- trigonal LiSr3Ru2O9 (P-3), neutral interstitial H (H_i), supercell size: 45 atoms: r2SCAN+SOC mean density of states in a window of roughly ±0.4 eV centred on EF 0.551 states/eV per atom
- monoclinic CuAl2Se3I(010) surface (Cm), film thickness 5.8 Å: PBEsol ionization energy 4.93 eV
- MgPd2As (Cmcm), (001) surface, 7.2 Å film: PBEsol vacuum work function 4.38 eV
- Zr4GaSnN2 (P-6m2), neutral Zr interstitial, 32-atom cell: PBEsol mean density of states in a window of roughly ±0.4 eV centred on EF 0.474 states/eV per atom
- rhombohedral MgTiN2(11-20) surface (R-3m), film thickness 10.5 Å: r²SCAN E_surf 2.62 J/m²
- cubic CoSe2(001) surface (Fd-3m), film thickness 4.8 Å: HSE06 vacuum work function 5.13 eV
- NbMoAg2Al4 (Pmm2), neutral Al vacancy (site 4 of 4), 32-atom cell: r2SCAN+SOC mean density of states in a window of roughly ±0.4 eV centred on EF 0.684 states/eV per atom
- monoclinic KEuPdO3(100) surface (C2/m), film thickness 6.3 Å: HSE06 max. atomic spin moment ms 6.032 μB
- rhombohedral Mg4Ag3Sn(11-20) surface (R-3m), film thickness 7.1 Å: HSEsol vacuum work function 3.93 eV
- tetragonal Ti5WZn2 (I4/mmm): PET-MAD-S 1.6 (machine-learned potential) lowest zone-centre optic mode frequency (negative when imaginary) 98.66 1/cm
- orthorhombic Li2ZrCoCu2Al3 (Amm2): SG4 mean density of states in a window of roughly ±0.4 eV centred on EF 0.555 states/eV per atom
- trigonal Nb2Mo2S3Se5 (P3m1), As dopant on a Se site (As_Se) (site 2 of 5), 1 in every 15 substituted: HSE06 (remark: doubtful: it includes the strain energy of another functional's geometry) ΔE_sub 1.63 eV
- rhombohedral Fe3IrSi4 (R3): HSE06 mean density of states in a window of roughly ±0.4 eV centred on EF 0.197 states/eV per atom, spin polarization near EF 9.95 %, max. atomic spin moment ms 2.067 μB
- ZrNi2Si2 (Fmmm): PET-OMat-S (machine-learned potential) average volume per atom 13.8 Å³/atom; vs expt.: ZrNi2Si2 (I4/mmm): volume = 13.61 Å³/atom (diffraction)
- tetragonal TaNbCrFe(110) surface (P4mm), film thickness 4.3 Å: PET-OMat-S (machine-learned potential) E_surf 2.33 J/m²
- trigonal Ga5AlAs3Sb3 (P3m1), neutral As-on-Ga antisite (As_Ga) (site 3 of 5), 48-atom supercell, referenced to the pure elements: LDA (remark: doubtful: it includes the strain energy of another functional's geometry) E_form 1.36 eV
- trigonal In2Al4P5Sb (P3m1), neutral Al monovacancy (V_Al) (site 4 of 4), 36-atom supercell, referenced to the pure elements: HSE06 (remark: doubtful: it includes the strain energy of another functional's geometry) E_form 5.12 eV
- InAl3P2Sb2 (P3m1): DD-RSH-CAM calculated max. energy gap near EF 0.966 eV, calculated electronic gap between occupied and empty levels 0.966 eV
- monoclinic AgCuAl (P2_1/m): EAM (force field) incompressibility 111 GPa
- FeAsTe (P21/c), (010) surface, 9.1 Å film: HSE06 calculated minimum direct energy gap 1.118 eV
- monoclinic MgCdSeTe (Cc): r²SCAN formation enthalpy -0.95 eV atom⁻¹
- tetragonal Fe2PtAu(110) surface (P4/mmm), film thickness 7.6 Å: LDA calculated bandgap 0.00 eV
- hexagonal CaPtGa (P-6m2), neutral Pt monovacancy (V_Pt), 36-atom supercell, referenced to the pure elements: r2SCAN+SOC (remark: doubtful: it includes the strain energy of another functional's geometry) E_form 2.12 eV
- MgZr3N (Pm-3m), neutral Mg-on-Zr antisite, 35-atom cell, from the pure elements: BEEF-vdW E_form 0.94 eV
- PdCu2Sn2 (P-6m2), (11-20) surface, 8.8 Å film: SOGGA (remark: doubtful: it includes the strain energy of another functional's geometry) E_surf 0.95 J/m²
- monoclinic Cd5ZnS3Te3 (Cm), neutral S-on-Te antisite (S_Te) (site 3 of 3), supercell size: 36 atoms: HSE06 calculated max. energy gap near EF 1.472 eV, calculated electronic gap between occupied and empty levels 1.472 eV
- trigonal W2Mo5CrN8 (P3m1), P dopant on a N site (P_N) (site 2 of 8), dopant: P, 12.5%: PBEsol+DMFT largest screened d-shell local moment in the paramagnetic phase 0.384 μB, maximum short-time (τ = 0) d-shell moment 1.948 μB
- monoclinic ScZr2Au6(100) surface (C2/m), film thickness 8.6 Å: HSE12s vacuum work function 3.71 eV
- tetragonal Tl4InBr5(110) surface (I4/m), film thickness 22.0 Å: PBEsol calculated bandgap 1.65 eV
- CrB-type HfAl(110) surface, film thickness 9.3 Å: PBEsol vacuum work function 3.23 eV
- Li2TeO4 (P4122): SCAN average volume per atom 10.8 Å³/atom; vs expt.: volume = 10.82 Å³/atom (diffraction)
- trigonal Ca3ZnAl3Sn2 (P31m), neutral Zn interstitial (Zn_i), supercell size: 27 atoms: r²SCAN mean density of states in a window of roughly ±0.4 eV centred on EF 0.320 states/eV per atom